DFT results

According to PBEsol, Ba4Rh2AgAuN2 in I4/mmm, No. 139 has a volume per atom of 24.1 Å³ per atom.

At the r2SCAN level, CsLaSi2O6 in P4/mmm, No. 123 (on the lattice of CsLaGe2O6) shows a calculated bandgap of 0.87 eV.

At the r2SCAN level, Cs3SO4F in I4/mcm, No. 140 shows an electron band mass of 0.42 m_0.

According to r2SCAN, Fe7Al in I4/mmm (+2.4% biaxial strain in the (001) plane) has a magnetic moment per atom of 2.23 Bohr magnetons per atom.

At the DD-RSH-CAM level, C6H10Cl4N4Pt in P-1 (at 1.5 GPa) shows a calculated E_g (direct) of 6.257 eV.

At the SevenNet-l3i5 (machine-learned potential) level, yttrium tantalate (YTaO4) in Cmc21, No. 36 (remark: without LO-TO splitting) shows a highest-frequency Γ mode without LO–TO splitting of 884 cm⁻¹. Measurements on YTaO4 (M fergusonite (monoclinic)) find a highest zone-centre phonon of 825 cm⁻¹ (Raman-active modes only, Raman spectroscopy).

At the r2SCAN level, Co5Pd4Ni in P3m1, No. 156 shows a magnetic moment per atom of 1.18 Bohr magnetons per atom.

At the PET-OMat-S (machine-learned potential) level, silver aluminium sulfide (AgAlS2) in R-3m, No. 166 shows an enthalpy of formation of -0.73 eV per atom.

At the PBEsol level, Sn6BiAs in R3m shows a D(E) averaged from about 0.2 eV below to about 0.2 eV above E_F of 0.435 states/eV per atom.

At the optB88-vdW level, 4H-Ge in P63/mmc (remark: doubtful: differences from other cells or methods may come from unequal k-meshes, smearings or other settings; without LO-TO splitting) shows a highest-frequency Γ mode without LO–TO splitting of 267 cm⁻¹. As measured, Ge (diamond cubic, Fd-3m) has a highest zone-centre phonon of 300.5 cm⁻¹ (300 K, micro-Raman spectroscopy).

According to PBEsol+SOC, MoIr3Co2 in P-6m2, No. 187 has a D(E) averaged from about 0.2 eV below to about 0.2 eV above E_F of 0.956 states/eV per atom, a maximum local spin moment of 1.647 Bohr magnetons and a maximum absolute m_orb over all atomic sites of 0.108 Bohr magnetons.

At the PBEsol+DMFT level, TiFe6Ge4Si2 in P6/mmm (+1.5% uniaxial strain along [1-100]) shows a largest long-lived d-shell local moment in the paramagnetic state of 0.907 Bohr magnetons, a max. d-shell μ_inst of 1.876 Bohr magnetons and a mass enhancement m*/m of 2.161.

According to r2SCAN, zinc-blende tungsten carbide has an enthalpy of formation of 0.46 eV per atom. Experimentally, WC (α, P-6m2) has a formation enthalpy of -9.67 kcal/mol (298.15 K).

According to MACE-MPA-0 (machine-learned potential), Ag2SiTe3 in Imm2, No. 44 has a B_0 of 34 GPa.

According to HSE06, MgSn2Sb2 in R-3m has an enthalpy of formation of -0.11 eV per atom.

At the PET-OMat-S (machine-learned potential) level, CoIrAl in F-43m, No. 216 shows a B_0 of 151 GPa.

At the r2SCAN level, Hg3ZnSe4 in Amm2 (+0.5% biaxial strain in the (100) plane) shows a volume per atom of 27.9 Å³ per atom.

According to r2SCAN, Cs2LiYI6 in Fm-3m (+2% uniaxial strain along [110], other dimensions held) (remark: doubtful) has a harmonic average of the effective mass of holes over crystal directions of 0.959 m_0.

According to HISS, W2FePt9 in P4/mmm, No. 123 has a volume per atom of 14.9 Å³ per atom.

At the r2SCAN level, L10 NbIr shows a volume per atom of 15.9 Å³ per atom. Experimentally, it has a volume of 15.67 Å³/atom (diffraction).

According to HSE06, silver aluminium selenide (AgAlSe2) in Cm, No. 8 has a D(E) averaged from about 0.4 eV below to about 0.4 eV above E_F of 0.084 states/eV per atom.

According to vdW-DF-C09, YLuLa2O6 in P-3m1, No. 164 (remark: doubtful: it includes the strain energy of another functional's geometry) has an enthalpy of formation of -3.56 eV per atom.

According to HSE06, CdAlBr5 in Immm has an enthalpy of formation of -0.94 eV per atom.

According to PBEsol, SrAg3 in Pnma has a frequency of the lowest Γ-point optical mode (negative values denote imaginary frequencies) of -30.09 cm⁻¹.

At the MACE-MPA-0 (machine-learned potential) level, Ca3Au2Cd2Sb4 in P-3m1, No. 164 shows a B_0 of 44 GPa.

At the LDA level, CrMnAs2 in Pmn21, No. 31 (remark: doubtful: it includes the strain energy of another functional's geometry) shows an enthalpy of formation of -0.23 eV per atom.

According to r²SCAN+D3(BJ), ScICl in P1 (-1.5% biaxial strain in the (001) plane) has a maximum distance from Cl to its first-shell neighbors of 2.756 Å and a strain perpendicular to the (001) plane of 0.881 %.

According to r2SCAN, Mo2Al3 in I4/mmm, No. 139 has a Hill shear modulus of 71.34 GPa, an E_VRH of 185.6 GPa, a stiffness matrix element C11 of 192.8 GPa, a stiffness matrix element C12 of 148.4 GPa, a stiffness matrix element C13 of 109.2 GPa and a stiffness matrix element C33 of 280.8 GPa.

At the HSE06 level, ordered Zn0.2Cd0.8S0.8Se0.2 in P1, No. 1 (-1.5% uniaxial strain along [010], other dimensions held) shows a calculated E_g (direct) of 2.141 eV, a strain energy E_s of 2.057 meV atom⁻¹ and a uniaxial stress σ (positive in tension) of -1.416 GPa.

At the HSE06 level, CrRu2Pt6 in C2/m, No. 12 (on the lattice of CrRu2Rh6) shows a calculated bandgap of 0.00 eV.

According to HSE06, HfZrMo4O16 in Pm (-0.8% biaxial strain in the (001) plane) has a calculated bandgap of 4.65 eV.

At the r²SCAN+rVV10 level, C12H14MnN4O14 in P-1, No. 2 (at 1 GPa) shows a maximum local spin moment of 3.980 Bohr magnetons.